Simulation summary

Q: What does DFT (PBE) give for β-Si3N4 (+2% (0001) biaxial strain)?
A: The average volume per atom is 11.0 Å³/atom.
As measured, unstrained Si3N4 (P63/m) has a volume of 10.40 Å³/atom (295 K, diffraction).

Q: What does PBEsol+D3 give for monoclinic KO3Cl?
A: The average volume per atom is 15.9 Å³/atom.
Measurements on it find a volume of 17.05 Å³/atom (diffraction).

Q: What does PET-OMat-S (machine-learned potential) give for LaScAl2O6 (P-3m1)?
A: The average volume per atom is 12.1 Å³/atom.

Q: What does PET-MAD-S 1.6 (machine-learned potential) give for Pb3Si (P3m1)?
A: The average volume per atom is 35.7 Å³/atom.

Task: estimate the SevenNet-l3i5 (machine-learned potential) result for CsCl-type TiRu.
Answer: average volume per atom 14.7 Å³/atom
Experimentally, TiRu (Pm-3m) has a volume of 14.47 Å³/atom (diffraction).

Task: estimate the r²SCAN+D3(BJ) result for Ga4N3P (P-6m2).
Answer: average volume per atom 17.7 Å³/atom

Task: estimate the DFT (PBE) result for Sc2In3BN6 (Cm).
Answer: average volume per atom 12.9 Å³/atom

Task: estimate the r2SCAN meta-GGA result for SiO2 (P3121) (+3.6% biaxial strain in the (0001) plane).
Answer: average volume per atom 13.5 Å³/atom
Experimentally, unstrained SiO2 (P3221) has a volume of 12.58 Å³/atom (298 K, diffraction).

Q: What does MACE-MPA-0 (machine-learned potential) give for Pb2TiSnO6 (Fm-3m) (uniaxial [110] strain of +1%)?
A: The average volume per atom is 13.3 Å³/atom.

Task: estimate the DFT (PBEsol) result for GaAlP2 (R3m).
Answer: average volume per atom 20.6 Å³/atom

Q: What does MACE-MPA-0 (machine-learned potential) give for ZrGeSi2O8 (P3) (pressure: 4 GPa)?
A: The average volume per atom is 17.0 Å³/atom.

Q: What does DFT (PBEsol) give for HfTaAl3C4 (P-6m2) (uniaxial [1-100] strain of +1.6%)?
A: The average volume per atom is 11.4 Å³/atom.